First-principles data

LDA run on wurtzite zinc selenide in No. 186 finished: volume = 22.2 Å³/atom; vs experimental value: volume 22.39 Å³/atom (diffraction)
optB88-vdW run on SnGeSSe in R3m finished: volume = 24.6 Å³/atom
PET-MAD-S 1.6 (machine-learned potential) run on O3-type sodium cobalt oxide finished: volume = 9.3 Å³/atom
r2SCAN run on fluorite-type lanthanum dihydride, -0.5% biaxial strain in the (001) plane finished: volume = 15.1 Å³/atom; vs experimental value: unstrained LaH2 (Fm-3m): volume 15.17 Å³/atom (diffraction)
optB88-vdW run on antiperovskite Sc3AlC in Pm-3m finished: volume = 18.2 Å³/atom
PET-OMAD-S (machine-learned potential) run on ScAlN₂ in No. 115 finished: volume = 12.3 Å³/atom
MACE-MPA-0 (machine-learned potential) run on TiVB₂ in No. 123 finished: volume = 10.7 Å³/atom
r2SCAN run on zinc-blende CdS in F-43m finished: volume = 25.5 Å³/atom; vs experimental value: volume 24.81 Å³/atom (diffraction)
PET-MAD-S 1.6 (machine-learned potential) run on ScGaAlN₃ in No. 107 finished: volume = 9.7 Å³/atom
PET-OMat-S (machine-learned potential) run on Al₂PSb in No. 115, -2% uniaxial strain along [100] finished: volume = 24.9 Å³/atom
PET-OMAD-S (machine-learned potential) run on AlBNP in No. 156 finished: volume = 11.4 Å³/atom
PBE run on fluorite-type AuGa₂ finished: volume = 20.0 Å³/atom; vs experimental value: volume 18.57 Å³/atom (diffraction)
PBEsol run on bct tin in No. 139 finished: volume = 26.3 Å³/atom; vs experimental value: volume 29.51 Å³/atom (diffraction)
PBEsol run on InBN₂ in No. 115, -1% biaxial strain in the (001) plane finished: volume = 9.8 Å³/atom
RPBE run on rock-salt TiN in Fm-3m, +1% uniaxial strain along [111] finished: volume = 9.8 Å³/atom; vs experimental value: unstrained TiN (Fm-3m): volume 9.51 Å³/atom (diffraction)
PET-MAD-S 1.6+D3(BJ) (machine-learned potential) run on lime (calcium oxide) finished: volume = 13.6 Å³/atom; vs experimental value: volume 13.94 Å³/atom (298 K, diffraction)
PBEsol run on Ge2C in I41/amd finished: volume = 15.1 Å³/atom
MACE-MPA-0 (machine-learned potential) run on Au₂AgSn in No. 187 finished: volume = 22.7 Å³/atom
PBEsol run on HfTiGe2Si2 in F222 finished: volume = 15.6 Å³/atom
PET-MAD-S 1.6 (machine-learned potential) run on Ga₃P₂As in No. 119 finished: volume = 21.1 Å³/atom
PBEsol run on Ca₂ZnN₂ in No. 139, +0.8% biaxial strain in the (001) plane finished: volume = 15.9 Å³/atom; vs experimental value: unstrained Ca2ZnN2 (I4/mmm): volume 16.26 Å³/atom (diffraction)
optB88-vdW run on RuRh in P-3m1 finished: volume = 14.1 Å³/atom
PET-OMAD-S (machine-learned potential) run on NaTaN₂ in No. 166, -0.8% biaxial strain in the (11-20) plane finished: volume = 11.7 Å³/atom
WC run on 2H-silicon, +1.5% biaxial strain in the (10-10) plane finished: volume = 20.8 Å³/atom; vs experimental value: unstrained Si (Fd-3m): volume 20.02 Å³/atom (298 K, diffraction)